Calculated properties

Compound  Space group  System  observed  Theory  Result
Ca₂OsH₆  Fm3̄m  -  -  HSE06  calculated energy band gap 4.06 eV
wurtzite ZnS  P63mc  -2% biaxial strain in the (0001) plane  unstrained ZnS (P63mc): volume 19.81 Å³/atom (diffraction)  PBE  average volume per atom 19.6 Å^3/atom
Pb₂SnTiO₆  Amm2  biaxial ε∥ = -0.5%, (001) plane  -  PET-OMAD-S (machine-learned potential)  E_strained − E_unstrained 0.426 meV/atom; average in-plane stress (tensile positive) -1.043 GPa
ferroelectric NaNO₂  -  uniaxially strained by +2% along [010]  unstrained NaNO2 (Imm2): optical gap 3.14 eV (293 K)  HSE06@PBE  calculated energy band gap 4.42 eV